Calculated properties

Ce(TeO3)2 (P21/c) / DFT-HSE06 / calculated electronic band gap: 2.7 eV
Rb2U2O7 (P21/c) / DFT-HSE06 / calculated direct gap E_g^dir: 3.64 eV
orthorhombic MnBrCl (Pmmn, #59) / r²SCAN+rVV10 / volume per atom: 28 Å^3/atom
Y2CrO6 (I-42m) / DFT-r2SCAN / mass per unit volume: 4.44 g/cm3 / signed distance to the hull of all other phases (positive above): 8 meV atom⁻¹ / cohesive energy: 6.20 eV atom⁻¹
Cs2LiScF6 doped with trivalent chromium at an applied pressure of 8 GPa / VASP and PySCF (embedded CASSCF) / E(²E): 2.439 eV / Stokes shift ΔE_S(⁴T_2): 0.346 eV / emitted photon energy: 1.473 eV
tetragonal thorium rhodium silicide ThRh2Si2 (I4/mmm, #139) / DFT-r2SCAN / heat of formation: -1.1 eV atom⁻¹
orthorhombic thorium phosphide ThP2 (Pnma, #62) / r²SCAN+rVV10 / total magnetic moment per atom: 0.0 μB per atom
CuAlSiTe4 (I-4), (100) surface / HSE06, with the vacuum from r²SCAN+rVV10 / IP_HSE06: 6.14 eV / depth of the HSE06 conduction band minimum below the vacuum level: 4.68 eV
Ba2YNbO5(O2) (Cm) / DFT-r2SCAN / calculated direct gap E_g^dir: 3.46 eV
cubic cesium aluminate (CsAlO2) (Fd-3m, #227) / DFT-r2SCAN / volume per atom: 17 Å^3/atom [observed: volume = 16.60 Å³/atom (diffraction)]
as-grown Si:Ga (Ga concentration 10^19.3 cm⁻³, growth at 900 °C) / HSE (25% exact exchange in Si, 33% in Ge) / E_A − E_V: 0.0513 eV
tetragonal platinum tin phosphide Pt5SnP (P4/mmm, #123) / r²SCAN, harmonic / r2SCAN frequency of the lowest optical mode at Γ (negative values denote imaginary frequencies): 50 cm^-1 / r2SCAN wavenumber of the highest optical mode at Γ excluding the non-analytical term: 345 cm^-1 / minimum r2SCAN phonon frequency at cell-doubling zone-boundary points (negative if imaginary): 23 cm^-1 / r2SCAN most negative phonon frequency (0 if no imaginary modes): 0 cm^-1 / maximum phonon wavenumber at the r2SCAN level: 361 cm^-1 / phonon DOS centroid (r2SCAN): 130 cm^-1
sederholmite (nickel selenide), (11-20)-oriented surface / DFT-r2SCAN / valence band maximum below the vacuum level: 5.5 eV
ZnBe2O3 (Cmc21), (110) surface / DFT-r2SCAN / surface energy: 1.4 J m-2
wurtzite gallium phosphide (P63mc, #186), (10-10)-oriented surface / band alignment in G0W0 (on r²SCAN's bands) / ionization energy (G0W0): 6.04 eV / E_vac − E_CBM (G0W0, most stable face): 3.68 eV [observed: GaP (F-43m): ionisation energy = 6 eV (approximate); GaP (cubic, F-43m): electron affinity = 4 eV]
TiSeS (P3m1) / rev-vdW-DF2 / mass per unit volume: 4.25 g/cm3 / signed distance to the hull of all other phases (positive above): 8 meV atom⁻¹ / DOS at E_F: 0.27 per eV per atom
trigonal lanthanum bismuth iodide La2BiI2 (P-3m1, #164) / rev-vdW-DF2 / volume per atom: 40 Å^3/atom
AcTe (Pm-3m) / DFT-PBE / volume per atom: 34 Å^3/atom
hexagonal intermetallic TbMgPt (P-62m, #189) / DFT-r2SCAN / volume per atom: 21 Å^3/atom
LaSBr (P21/c), (100) surface / learned potential, on a structure that it relaxed and DFT didn't / adsorption energy E_ads of CO (structure optimized and energy computed with a machine-learning interatomic potential): -0.47 eV
monoclinic Cs2SiSe3 (C2/m, #12) / r²SCAN+rVV10 / heat of formation: -1.2 eV atom⁻¹
triclinic rubidium sodium niobium oxide Rb6Na2Nb2O9 (P-1, #2) / DFT (LDA) / calculated electronic band gap: 2.0 eV
trigonal magnesium osmium hydride Mg2OsH6 (P-3m1, #164) / DFT-HSE06 / calculated electronic band gap: 4.1 eV
TiTe3 (P21/m) / rev-vdW-DF2 / heat of formation: -0.4 eV atom⁻¹
dilute Hf in Rh (770 °C, −1.4 GPa) / PBEsol barriers and modes in the five-frequency model (remark: positive pressure is hydrostatic tension) / log10 impurity diffusivity [cm^2/s]: -20.67
Si: the Si(001) surface with 1 O, 1 Si and 1 H added, structure fd48ff / our DFT code (PBEsol) / E − E_start: -1.50 eV
cubic SnSi10N12 (I-43m, #217) / DFT-r2SCAN / bulk modulus K: 195 GPa
CuAlS2, doped with 10^18.8 cm⁻³ Na, grown at 650 °C with anion share 1 and copper share 0.5 / VASP (PBEsol) / E_A − E_V: 0.215 eV / log10 of the compensating charge concentration in cm⁻³: 14.94 / dopant chemical potential relative to saturation: -0.0675 eV
triclinic cesium rubidium gadolinium oxide Cs3Rb4GdO5 (P1, #1), oxygen interstitial (O_i) / DFT-r2SCAN / binding energy E_b of one inserted O atom: 1.13 eV / volume change on inserting one O atom: 8.4 Å3 / change in total magnetic moment of the cell on adding one O atom: 0.00 μ_B
Ru: the Ru(0001) surface with 1 C and 3 O added, structure 49dc1f / our DFT code (PBEsol) / E − E_start: -0.30 eV
CsPd2TlGe2 (P4mm), (001) surface / r²SCAN+rVV10 / surface energy: 0.4 J m-2
MgHg (Pm-3m) / DFT-PBE / total magnetic moment per atom: 0.0 μB per atom